1. B8 FeO [P6_3/mmc, no. 194], uniaxial [11-20] strain of +1.5%: PBEsol theoretical band gap 0.00 eV
2. Bi2Sb2Se3Te3 [Cm, no. 8]: r2SCAN+rVV10 theoretical band gap 0.37 eV
3. W3MoO12 [P4], -1.2% biaxial strain in the (100) plane: AM05 theoretical band gap 0.55 eV
4. PbSi4C5 [R3m, no. 160]: PBEsol+D3 (remark: doubtful: the gap is so narrow that the bands may be crossed or inverted) theoretical band gap 0.07 eV
5. MgMnO2 [P3m1]: WC (remark: not the ground state) theoretical band gap 0.00 eV
6. Cu3Pt2CoFe2 [Pmm2, no. 25]: PBEsol theoretical band gap 0.00 eV
7. wolframite TaInO4, keeping the YTaO4 lattice: HSE06@PBE theoretical band gap 4.83 eV
8. VCr2AlO6 [R3]: HSE06 (remark: not the ground state) theoretical band gap 3.25 eV
9. PtPd2Li2SN8 [C2/m, no. 12], applied [010]–[001] shear of +1.5%: PBE theoretical band gap 0.00 eV
10. AlBN2 [R3m, no. 160]: GW (G₀W₀@PBE) theoretical band gap 4.60 eV
11. Sn4S3Se [Cmmm, no. 65], (001) plane strained biaxially by +1.5%: LDA theoretical band gap 0.00 eV [experimental value: SnS0.75Se0.25 (alloy, orthorhombic, Pnma): smallest direct gap = 1.2 eV (film, UV-Vis transmission)]
12. Tl2ClBr [P4/mmm]: GW (G₀W₀@PBE) theoretical band gap 3.27 eV
13. ZrHfS4 [P-3m1, no. 164], uniaxial [1-100] strain of -1.5%: GLLB-SC theoretical band gap 1.55 eV
14. AlTiAs [Fdd2, no. 43], (001) plane strained biaxially by +2.4%: PBEsol theoretical band gap 0.00 eV
15. In2Te3, 2D form, strained +1% along both in-plane axes: SCAN theoretical band gap 0.00 eV
16. ZnCd4Se4Te [R3m, no. 160], uniaxial [0001] strain of -2%: HSEsol theoretical band gap 0.72 eV
17. Sb2Te3 [R-3m], at 4 GPa: HSE06 theoretical band gap 0.00 eV [experimental value: Sb2Te3 (tetradymite, R-3m) at ambient pressure: band gap = 0.3 eV (298 K)]
18. wurtzite CdS [P6_3mc, no. 186]: AM05 theoretical band gap 1.19 eV [experimental value: band gap = 2.4 eV (greenockite)]
19. Ba2ZrTiO6 [P4/mmm], -1% biaxial strain in the (001) plane: r²SCAN theoretical band gap 2.64 eV [experimental value: unstrained Ba2ZrTiO6 (alloy, Pm-3m): band gap = 3.3 eV (diffuse reflectance)]
20. BiTlS2 [R-3m, no. 166], (0001) plane strained biaxially by -0.75%: PBE theoretical band gap 0.54 eV [experimental value: unstrained BiTlS2 (R-3m): band gap = 0.4 eV]
21. MoReTe4 [P-6m2], at 6 GPa: optB88-vdW theoretical band gap 0.00 eV
22. W2NbCN2 [P-6m2, no. 187]: LDA (VWN) theoretical band gap 0.00 eV
23. LaFeO3 [Pm-3m], on the lattice of LaAlO3: AM05 theoretical band gap 0.00 eV
24. PdTiSi [F222, no. 22]: PBE theoretical band gap 0.00 eV